| crystal | space group | case | functional | remark | result | lab value |
|---|---|---|---|---|---|---|
| B2 RuAl | Pm-3m | - | GGA-PBE | - | formation energy -0.6 eV per atom | formation enthalpy -109 kJ/mol, or -0.5649 eV/atom (calorimetry) |
| monoclinic ordered Hf0.2Zr0.4Ti0.4N | C2/m | V_{Ti} (q = 0) center, 30-site supercell, all Δμ = 0 relative to the elemental phases | PW91 | doubtful: it includes the strain energy of another functional's geometry | formation energy 2.5 eV | - |
| orthorhombic SrBiO2Cl | Cmcm | (100) face, d_slab = 5.7 Å | GGA-PBEsol | - | surface energy 0.8 J/m² | - |
| Li3Ag3Sn2 | Pmmm | - | PET-OMAD-S (machine-learned potential) | - | formation energy -0.3 eV per atom | - |
| orthorhombic ordered Mg0.25Hg0.5Zn0.25S | Pmm2 | As_{S} center (next to 4 Hg), x_As = 25% | GGA-PBEsol | doubtful | net spin moment of the cell 0.428 μB; largest spin moment on one atom 0.162 μB | - |
| trigonal ordered In0.75Ga0.25Se | P3m1 | V_{Ga} (q = 0) center, 32-site supercell, all Δμ = 0 relative to the elemental phases | SevenNet-0+D3(BJ) (machine-learned potential) | - | formation energy 1.5 eV | - |
| tetragonal ordered Cs0.5K0.5F | P4/mmm | (110) face, d_slab = 8.8 Å | PBE+D3 | - | surface energy 0.3 J/m² | - |
| TaWC2 | C2/m | - | GGA-PBEsol | - | density of states within about 0.2 eV of the Fermi level 0.344 states/eV per atom | - |
| chalcopyrite CuGaSe2 | - | Cl_{Se} center, 1/20 substitution | GGA-PBEsol | - | lattice constant a 5.579 Å; lattice constant c 11.14 Å; mean distance from the doped site to its 4 nearest neighbours 2.549 Å; change in volume per atom 1.002 % | - |
| orthorhombic NbMoW2Se8 | Pmm2 | - | PET-OMAD-S (machine-learned potential) | doubtful: it includes the strain energy of another functional's geometry | formation energy -0.7 eV per atom | - |
| cubic SnP | - | - | r²SCAN | doubtful | density of states within about 0.4 eV of the Fermi level 0.307 states/eV per atom | - |
| cubic Fe | Fm-3m | (001) face, d_slab = 3.4 Å | GGA-PBEsol | doubtful | mean distance to the nearest neighbour 2.245 Å; distance between the film's outermost nuclei 1.463 Å; shortest distance between two atoms 2.245 Å | - |
| CdI2-type HfSe2 | - | 2D form, 4-layer stack | LDA (VWN) | - | calculated band gap 0.2 eV | bulk HfSe2 (P-3m1): band gap 1.1 eV |
| w-AlN | - | (11-20) face, d_slab = 11.0 Å | GGA-PBE | - | surface energy 2.2 J/m² | - |
| rhombohedral ordered Ga0.2Al0.8P0.6Sb0.4 | R3m | - | SevenNet-0+D3(BJ) (machine-learned potential) | without LO-TO splitting | highest zone-center phonon frequency 443 cm⁻¹ | - |
| α-Li2O | - | (311) face, d_slab = 12.6 Å | vdW-DF-cx | - | ionization potential 4.1 eV | - |
| TaNbN2 | Pm | - | GGA-PBE | - | calculated band gap 0.0 eV | - |
| orthorhombic ordered Hf0.5Ti0.5Si | Pmc21 | (010) face, d_slab = 5.1 Å | GGA-PBE | - | work function 4.1 eV | - |
| YAuZn4 | P6/mmm | - | GGA-PBEsol | - | density of states within about 0.2 eV of the Fermi level 0.391 states/eV per atom | - |
| monoclinic ordered Hf0.75Zr0.25S0.25Se1.75 | Cm | 2D form, 1-layer slab | HSE06@PBE | - | calculated smallest direct gap 1.312 eV | - |
| low quartz (SiO2) | - | (10-10) face, d_slab = 7.2 Å | GGA-PBE | - | ionization potential 7.5 eV | SiO2 (amorphous): ionisation energy 9.4 eV |
| NaCl-type SnSb | - | (001) face, d_slab = 6.1 Å | GGA-PBEsol | - | mean distance to the nearest neighbour 2.915 Å; distance between the film's outermost nuclei 3.573 Å; shortest distance between two atoms 2.915 Å | - |
| trigonal MgAlInTiN4 | P3m1 | V_{Mg} (q = 0) center, 32-atom supercell | GGA-PBE | doubtful: the moment doesn't fit the electron count, so bands are partly filled on this k-mesh | net spin moment of the cell 1.474 μB; largest spin moment on one atom 0.140 μB | - |
| rhombohedral Sb2STe2 | R3m | 2D form, 1-layer slab | PET-OMAD-S+D3(BJ) (machine-learned potential) | - | cleavage energy 0.8 J/m² | - |
| cubic MoCoSi | F-43m | Ru_{Co} center, x_Ru = 25% | revPBE | - | net spin moment of the cell 0.000 μB; largest spin moment on one atom 0.000 μB | - |
| SrHfSe6 | - | neutral Se vacancy (13-fold site) in a sheet, 32-atom cell | r²SCAN | doubtful | work function 4.8 eV | - |
| CoTi | - | (110)-oriented film, thickness ≈ 8 Å, Ga substituted for the outermost Ti | LDA | - | net magnetic moment 0.0 μB per atom | - |
| wurtzite SiGe | P63mc | C substituting for Ge, 1 in 24 | HSE06@PBE | - | calculated widest gap near the Fermi level 0.970 eV; calculated gap between filled and empty levels 0.970 eV | Si0.5Ge0.5 (alloy, amorphous): optical gap 1.45 eV (film, hydrogenated a-Si,Ge:H, about 50 at.% Ge, glow discharge, Tauc plot) |
| cubic TaC | F-43m | (110) face, d_slab = 6.8 Å | r²SCAN | - | mean distance to the nearest neighbour 2.027 Å; distance between the film's outermost nuclei 5.157 Å; shortest distance between two atoms 2.006 Å | - |
| tetragonal InGa2P3 | I-4m2 | P_{Ga} (q = 0) center, 30-atom supercell | HSE06@PBE | - | calculated widest gap near the Fermi level 0.918 eV; calculated gap between filled and empty levels 0.676 eV | - |
| monoclinic PdTiMoS6 | Cm | - | r2SCAN+rVV10 | - | density of states within about 0.4 eV of the Fermi level 0.210 states/eV per atom | - |
| A15 W | - | (111) face, d_slab = 6.9 Å | GGA-PBE | doubtful: it includes the strain energy of another functional's geometry | surface energy 3.6 J/m² | W (Im-3m): mean surface energy 2.9 J/m² (crystal-vapour) |